## ErNi2Ge2 (space group I4/mmm, No. 139)
PBE results
ΔE_f: -0.67 eV/atom

## Pb2InBr3Cl2 (space group I4cm)
r²SCAN+rVV10 results
volume per atom: 29.2 Å^3/atom

## CsCuBr2 (space group Cmcm)
r²SCAN results
total magnetic moment per atom: 0.00 μB per atom

## KTlAl2O4 (space group R-3)
r²SCAN results
theoretical density: 5.15 g/cm^3
decomposition energy (negative if stable): 0 meV per atom
atomization energy per atom: 5.25 eV/atom

## ordered Na0.25Li0.75Cl (space group Cmmm, No. 65)
HSEsol results
calculated minimum direct band gap: 7.30 eV
theoretical density: 2.19 g/cm^3
decomposition energy (negative if stable): 19 meV per atom

## ThHO (space group F-43m, No. 216)
PBE results
volume per atom: 14.4 Å^3/atom

## SrCd2Si2 (space group I4/mmm, No. 139), compare: mixture
PBE results
band-gap energy calculated with the Perdew–Burke–Ernzerhof functional: 0.00 eV

## rutile tin dioxide (space group P42/mnm, No. 136)
HSE06 results
bulk modulus calculated with the HSE06 hybrid functional: 211 GPa
modulus of rigidity from HSE06: 101 GPa
HSE06 Young's modulus: 262 GPa
experiment: bulk modulus = 200 GPa (cassiterite, isothermal), shear modulus = 101.7 GPa, Young's modulus = 262 GPa (single crystal, Voigt-Reuss-Hill average of ultrasonic elastic constants)

## Bi2Ge2Te3Se2 (space group P-3m1, No. 164)
r²SCAN+D4 results
total magnetic moment per atom: 0.00 μB per atom

## WCr2MnB4 (space group Imm2, No. 44)
PBE results
ΔE_f: -0.46 eV/atom

## magnesium selenide (space group P42/mnm, No. 136)
r²SCAN+rVV10 results
volume per atom: 27.1 Å^3/atom

## CaFe2SnO6 (space group C2/c, No. 15)
r²SCAN results
maximum local magnetic moment: 3.54 μ_B
J_s: 0.00 T
FM stabilisation energy against the most favourable competing order: -279 meV per magnetic atom

## cobalt phosphoselenide (space group P213, No. 198)
HSE06 results
calculated band-gap energy: 1.70 eV

## Li2FeCrO4 (space group I-4m2, No. 119)
r²SCAN+U results
bulk modulus: 149 GPa

## Y7ScO12 (space group R-3, No. 148)
diffusion Monte Carlo on cohesion (with LDA's fixed nodes, against r²SCAN) results
ΔE_coh (DMC − DFT): 0.09 eV/atom

## Y2ZrO4Te (space group P4/mmm)
r²SCAN results
theoretical density: 6.06 g/cm^3
decomposition energy (negative if stable): 78 meV per atom
atomization energy per atom: 6.80 eV/atom